We ran PBE on tetragonal ScV4N5 (space group P4/mmm) and found that its D(E) averaged from about 0.4 eV below to about 0.4 eV above E_F is 0.611 states/eV per atom.
We ran PBE on In replacing Sb in pyrite-type platinum diantimonide (space group Pa-3) (1 in every 16 substituted) and found that its D(E) averaged from about 0.4 eV below to about 0.4 eV above E_F is 0.316 states/eV per atom.
When Au5Sn (space group R32) is calculated with LDA (remark: doubtful), the D(E) averaged from about 0.4 eV below to about 0.4 eV above E_F is 0.271 states/eV per atom.
When Al replacing Ge (10-fold site) in orthorhombic MoGeSi (space group Pmn21) (25% Al doping) is calculated with PBE, the D(E) averaged from about 0.4 eV below to about 0.4 eV above E_F is 0.259 states/eV per atom.
We ran PBE on rhombohedral Mg5Au (space group R32) and found that its D(E) averaged from about 0.4 eV below to about 0.4 eV above E_F is 0.351 states/eV per atom.
We ran PBEsol on As replacing Si in orthorhombic nickel monosilicide (space group Pnma) (12.5% As doping) and found that its D(E) averaged from about 0.4 eV below to about 0.4 eV above E_F is 0.314 states/eV per atom.
When B replacing N (next to 1 Hf, 1 Ti and 4 Zr) in monoclinic HfZr2Ti2N5 (space group Cm) (1 in every 15 substituted) is calculated with PBE, the D(E) averaged from about 0.4 eV below to about 0.4 eV above E_F is 0.364 states/eV per atom.
When a neutral Te vacancy in HfTe2 (space group P-3m1) (27-atom cell) is calculated with r2SCAN, the D(E) averaged from about 0.4 eV below to about 0.4 eV above E_F is 0.327 states/eV per atom.
We ran r2SCAN on neutral interstitial N in pyrite-type ruthenium(IV) oxide (24-atom supercell) and found that its D(E) averaged from about 0.4 eV below to about 0.4 eV above E_F is 0.459 states/eV per atom.
When hexagonal CaHgGeSb2 (space group P-6m2) is calculated with r2SCAN, the D(E) averaged from about 0.4 eV below to about 0.4 eV above E_F is 0.503 states/eV per atom.
We ran PBEsol on Al replacing Ge in hexagonal GeSiCSn (space group P63mc) (1 in every 8 substituted) and found that its D(E) averaged from about 0.4 eV below to about 0.4 eV above E_F is 0.111 states/eV per atom.
When a neutral N vacancy (next to 6 Ti) in trigonal HfTi2N3 (space group P-3m1) (24-atom supercell) is calculated with LDA, the D(E) averaged from about 0.4 eV below to about 0.4 eV above E_F is 0.416 states/eV per atom.
When a neutral Nb vacancy in hexagonal NbWS2Se2 (space group P-6m2) (24-atom supercell) is calculated with GFN1-xTB (tight binding), the D(E) averaged from about 0.4 eV below to about 0.4 eV above E_F is 0.575 states/eV per atom.
When monoclinic CSi5 (space group C2/m) is calculated with r2SCAN, the D(E) averaged from about 0.4 eV below to about 0.4 eV above E_F is 0.049 states/eV per atom.
When Ta5Nb3C2N2 (space group Pm) is calculated with MS2, the D(E) averaged from about 0.4 eV below to about 0.4 eV above E_F is 0.374 states/eV per atom.
When hexagonal zirconium mononitride (ZrN) (space group P63/mmc) is calculated with PBE, the D(E) averaged from about 0.4 eV below to about 0.4 eV above E_F is 0.371 states/eV per atom.
We ran LDA on a neutral Al-on-Cu antisite defect in θ-Al2Cu (24-atom supercell) and found that its D(E) averaged from about 0.4 eV below to about 0.4 eV above E_F is 0.305 states/eV per atom.
We ran PBE on B20 AuBe and found that its D(E) averaged from about 0.4 eV below to about 0.4 eV above E_F is 0.227 states/eV per atom.
When fcc nickel is calculated with PBEsol, the D(E) averaged from about 0.4 eV below to about 0.4 eV above E_F is 1.483 states/eV per atom, the DOS spin polarization near E_F is -63.50 % and the maximum atom-resolved spin moment is 0.643 Bohr magnetons. Experimentally, it has an ordered moment of 0.62 μB (for Ni, neutron scattering).
We ran LAK on a neutral Ge vacancy in trigonal GeSi2C2Sn (space group P3m1) (24-atom supercell) and found that its D(E) averaged from about 0.4 eV below to about 0.4 eV above E_F is 0.161 states/eV per atom.
We ran TPSS on a neutral Mo-on-Zr antisite (site 1 of 2) in HfZr2MoB8 (space group Pmmm) (24-atom cell) and found that its D(E) averaged from about 0.4 eV below to about 0.4 eV above E_F is 0.314 states/eV per atom.
When a neutral Ag vacancy in tetragonal SrAgNiAs2 (space group I-4m2) (25-atom supercell at +2% (001) epitaxial strain) is calculated with PBE, the D(E) averaged from about 0.4 eV below to about 0.4 eV above E_F is 0.476 states/eV per atom.
We ran r2SCAN+D3(BJ) on As substituting for P (next to 1 Mo, 4 Ta and 1 W) in Ta2WMoP4 (space group Amm2) (1 in 12) and found that its D(E) averaged from about 0.4 eV below to about 0.4 eV above E_F is 0.323 states/eV per atom.
We ran r2SCAN on a neutral Al vacancy (next to 10 Al and 2 Ti) in TiAl3 (space group Cmmm) (36-atom cell) and found that its D(E) averaged from about 0.4 eV below to about 0.4 eV above E_F is 0.486 states/eV per atom.